DFT-LDA run on cubic AmP(001) surface (space group Fm-3m), 16.8 Å film finished: work function φ = 3.87 eV
HSE06 hybrid DFT run on tetragonal Ti2Ni(101) surface (space group I4/mcm), 13.2 Å film finished: calculated E_gap = 0.00 eV
PBEsol+DMFT run on hexagonal CaYNi2As2 (space group P63/mmc), neutral yttrium-on-calcium antisite, 36-atom cell finished: largest long-lived d-shell local moment in the paramagnetic state = 0.058 Bohr magnetons, maximum instantaneous local moment of a d shell = 0.958 Bohr magnetons
HSE06 hybrid DFT run on monoclinic Sc3IrGa3 (space group C2/m), mercury substituting for gallium (next to 1 Ga and 3 Ir), 1 in 18 finished: electronic DOS in a window of about ±0.4 eV centered on the Fermi energy = 0.468 states/eV per atom
DFT (PBEsol) run on monoclinic V4W5(010) surface (space group C2/m), 6.5 Å film finished: surface energy σ = 3.40 J/m2
BEEF-vdW run on monoclinic HfSi2 (space group C2/c), cobalt substituting for silicon (next to 4 Hf and 4 Si), 1 in 20 finished: electronic DOS in a window of about ±0.4 eV centered on the Fermi energy = 0.341 states/eV per atom
r2SCAN+D3(BJ)-ATM run on tetragonal RbLi2F3 (space group I4/mmm) finished: calculated E_gap = 8.36 eV
DFT (PBEsol) run on Mn5Te6 (space group R-3) finished: net spin moment = 1.52 Bohr magnetons per atom
r2SCAN meta-GGA run on orthorhombic MgCdSeTe (space group I212121) finished: enthalpy of formation = -0.95 eV per atom
DFT (PBEsol) run on monoclinic CrFeSb4(110) surface (space group P2/m), 8.3 Å film finished: surface energy σ = 0.98 J/m2
optB88-vdW run on D022 TiAl3 (space group I4/mmm), molybdenum substituting for titanium, 1 in 9 finished: electronic DOS in a window of about ±0.4 eV centered on the Fermi energy = 0.415 states/eV per atom
PET-OMat-S (machine-learned potential) run on orthorhombic Fe12AlGa3 (space group Imm2) finished: bulk elastic modulus = 118 GPa
r2SCAN+rVV10 run on orthorhombic Na3LiI4 (space group Cmmm), zinc substituting for sodium (site 2 of 2), 1 in 12 finished: total spin moment ms of the cell = 1 Bohr magnetons, largest local magnetic moment (spin contribution) = 0.524 Bohr magnetons
HSE06 hybrid DFT run on Ti4FePd3 (space group P4/mmm) finished: calculated E_gap = 0.00 eV
r2SCAN meta-GGA run on monoclinic VSCl (space group C2/m), sheet, 1 layer finished: ionization energy = 5.91 eV
HSE06 hybrid DFT run on Sr2Ca6Ir (space group Fm-3m), Pt substituting for Ir, 1 in 4 finished: substitution energy E_sub = -1.26 eV
r2SCAN meta-GGA run on tetragonal Sr4Ca4Si3Ge (space group I4mm) finished: calculated E_gap = 0.63 eV
PBEsol+SOC run on trigonal Fe2Al (space group P-3m1) finished: net spin moment = 1.38 Bohr magnetons per atom
rVV10 run on rhombohedral SnGeBi2Te5 (space group R3m), sulfur substituting for tellurium (next to 6 Bi), 1 in 20 finished: substitution energy E_sub = -0.37 eV
TASK run on MgGeO3 ilmenite, platinum substituting for magnesium, 1 in 8 finished: calculated maximum gap around the Fermi energy = 1.936 eV, calculated E_LUMO − E_HOMO = 1.936 eV [measured: undoped MgGeO3 (Pbca): optical gap = 5.68 eV (polycrystal, 295 K, diffuse reflectance)]
HSE06@PBE run on Ga5P3As2 (space group C2), (100) surface, 13.1 Å film finished: calculated E_gap = 1.61 eV [measured: bulk GaAs0.4P0.6 (alloy, F-43m): band gap = 2.1 eV (300 K)]
HSE06 hybrid DFT run on tetragonal CuInSe2 (space group I-42m) finished: Hill-averaged shear modulus GH = 7.59 GPa, isotropic Young's modulus in the Voigt–Reuss–Hill (VRH) scheme = 20.33 GPa, elastic tensor component C11 = 35.00 GPa, elastic tensor component C12 = 25.16 GPa, elastic tensor component C13 = 11.64 GPa, elastic tensor component C33 = 28.70 GPa [measured: CuInSe2 (I-42d): shear modulus = 21.81 GPa (polycrystal, 295 K, from pulse-echo speeds of sound); CuInSe2 (chalcopyrite, I-42d): Young's modulus = 68.8 GPa (ultrasound)]
HSE06 hybrid DFT run on hexagonal BaCaAs2 (space group P-6m2) finished: effective mass of electrons = 0.21 m_e
r2SCAN meta-GGA run on tetragonal Pb3Sn2S4Se (space group I4mm) (remark: doubtful: it includes the strain energy of another functional's geometry) finished: enthalpy of formation = -0.55 eV per atom